{"compound": "ZnTe", "space_group": "F-43m", "system": "+1.6% uniaxial strain along [111]", "method": "bond-order (force field)", "energy relative to the unstrained cell [meV/atom]": 1.467, "uniaxial stress, positive in tension [GPa]": 1.070}
{"compound": "TaTi3Si2Ge2", "space_group": "Pm", "method": "SevenNet-0 (machine-learned potential)", "lowest optical phonon at the zone centre (negative if imaginary) [cm⁻¹]": 84.69}
{"compound": "Nb3VP4", "space_group": "P3m1", "method": "HSE06", "bulk modulus [GPa]": 191}
{"compound": "tetragonal ordered Sn0.5Si0.5O2", "space_group": "I-4, #82", "method": "HSE06", "computed band gap [eV]": 5.24}
{"compound": "Sc2MoAl2Ga", "space_group": "C2/m", "system": "+5.4% shear strain between [010] and [100]", "method": "WC", "density of states within about 0.2 eV of the Fermi level [states/eV per atom]": 0.776}
{"compound": "trigonal AlIn2N3", "space_group": "P3m1, #156", "method": "SevenNet-0+D3(BJ) (machine-learned potential)", "volume [Å³/atom]": 13.9}
{"compound": "rhombohedral Ge2LaNi", "space_group": "R-3m, #166", "method": "HSE06", "formation energy [eV/atom]": -0.77}
{"compound": "hexagonal trimanganese silicide", "space_group": "P63/mmc, #194", "system": "lattice fixed to that of Mn3Ge", "measured": "unstrained Mn3Si (Fm-3m): band gap 0 eV (a metal, no gap)", "method": "HSE06", "computed band gap [eV]": 0.00}
{"compound": "Heusler Ru2SnZr", "system": "-1% (001) biaxial strain", "method": "PBEsol", "lowest optical phonon at the zone centre (negative if imaginary) [cm⁻¹]": 187.5}
{"compound": "cubic AuCo4Lu", "space_group": "F-43m, #216", "method": "MACE-MPA-0 (machine-learned potential)", "volume [Å³/atom]": 13.9}
{"compound": "monoclinic Se4Sn2Te2Ti", "space_group": "C2/m, #12", "method": "r2SCAN+D3(BJ)", "lowest optical phonon at the zone centre (negative if imaginary) [cm⁻¹]": -37.85}
{"compound": "orthorhombic AlBY", "space_group": "Cmcm, #63", "method": "r2SCAN", "volume [Å³/atom]": 17.7}
{"compound": "tetragonal CN3Nb3Ta", "space_group": "P4mm, #99", "method": "HSE06", "computed band gap [eV]": 0.00}
{"compound": "1T-hafnium(IV) selenide", "space_group": "P-3m1, #164", "system": "-2% uniaxial strain parallel to [0001]", "measured": "unstrained HfSe2 (1T, P-3m1): smallest direct gap 2.02 eV (reflectivity)", "method": "sX-LDA", "computed smallest direct gap [eV]": 1.638}
{"compound": "monoclinic Si7Sn5", "space_group": "Cm, #8", "system": "P = 1.5 GPa", "method": "PBEsol", "remark": "without LO-TO splitting", "highest zone-center phonon [cm-1]": 481}
{"compound": "cubic ordered Ga0.25Al0.75N", "space_group": "P-43m, #215", "system": "-1.5% (111) biaxial strain", "method": "PBEsol on HSE06 bands + spin-orbit coupling", "remark": "doubtful", "hole mobility at 300 K (mean over directions) [cm²/(V s)]": 38.70, "hole mobility at 300 K (normal to the strained plane) [cm²/(V s)]": 12.22}
{"compound": "tetragonal CoIrNiTa", "space_group": "I-4m2, #119", "method": "r2SCAN", "remark": "without LO-TO splitting", "highest zone-center phonon [cm-1]": 203}
{"compound": "tetragonal Al4Sn", "space_group": "I4/m, #87", "method": "LDA", "volume [Å³/atom]": 18.2}
{"compound": "rhombohedral MoO6Zn3", "space_group": "R3, #146", "system": "(0001) plane strained biaxially by +2%, remaining dimensions unchanged", "method": "PBEsol", "static dielectric constant": 28.6}
{"compound": "β-magnesium pyrovanadate", "system": "-2% (010) biaxial strain", "measured": "unstrained Mg2V2O7 (P-1): static permittivity 10.5 (polycrystal, microwave dielectric measurement)", "method": "PBEsol", "static dielectric constant": 12.1}
{"compound": "orthorhombic BrCl5KV", "space_group": "Imm2, #44", "method": "HSE06", "volume [Å³/atom]": 31.4}
{"compound": "orthorhombic GePtSr2", "space_group": "Amm2, #38", "method": "r2SCAN", "formation energy [eV/atom]": -0.82}
{"compound": "cubic AgSc2Sn", "space_group": "Fm-3m, #225", "method": "TPSS", "volume [Å³/atom]": 21.0}
{"compound": "tetragonal ordered Cs0.5K0.5HI2", "space_group": "I422, #97", "system": "P = 0.5 GPa", "method": "PBEsol", "volume [Å³/atom]": 35.9}
{"compound": "orthorhombic tellurium(IV) oxide", "space_group": "Fdd2, #43", "measured": "TeO2 (P41212): optical gap 3.69 eV (from a Tauc plot for an indirect gap, at room temperature, by diffuse reflectance, on a powder)", "method": "HSE06", "computed band gap [eV]": 4.40}
{"compound": "orthorhombic Al2InNP2", "space_group": "Imm2, #44", "system": "P = 2 GPa", "method": "AM05", "volume [Å³/atom]": 18.1}
{"compound": "triclinic ordered InAl0.5Ga0.5Se3", "space_group": "P1, #1", "method": "r2SCANh", "computed band gap [eV]": 2.00}
{"compound": "tetragonal CoGaIr2", "space_group": "P4/mmm, #123", "method": "OFR2", "remark": "not the ground state", "formation energy [eV/atom]": -0.10}
{"compound": "orthorhombic ordered Mg1.5Zn0.5Cu", "space_group": "Cmmm, #65", "system": "lattice fixed to that of Mg3Au2Zn", "method": "HSE06", "computed band gap [eV]": 0.00}
{"compound": "MgBr2", "space_group": "I-42d", "system": "on the lattice of MgCl2", "measured": "unstrained MgBr2 (P-3m1): band gap 8.2 eV", "method": "HISS", "computed band gap [eV]": 5.98}
{"compound": "C5P4", "space_group": "R3c", "system": "at 1.5 GPa", "method": "HSE06+D3(BJ)", "remark": "without LO-TO splitting", "highest zone-center phonon [cm-1]": 1605}
{"compound": "chalcopyrite MgSiP2", "space_group": "I-42d", "system": "+1% uniaxial strain along [100]", "method": "PBEsol", "remark": "without LO-TO splitting", "highest zone-center phonon [cm-1]": 480}